Calculated properties

crystal, symmetry, system, functional, remark, volume [Å³/atom], observed
TaSn₂S₅Se, "P3m1, no. 156", -, PBE+D3(BJ), -, 21.6, -
Al₃PAs₂, "P3m1, no. 156", +0.5% biaxial strain in the (11-20) plane, GFN1-xTB (tight binding), -, 21.6, -
CuAlOSe, "R3m, no. 160", -, SevenNet-0 (machine-learned potential), doubtful: it relaxed to a cell whose proportions differ from the given one's by over 8%, 15.0, -
6H-SiC, -, started as P63mc (form 2), PET-OMat-S (machine-learned potential), -, 10.5, "volume = 10.36 Å³/atom (6-layer polytype, diffraction)"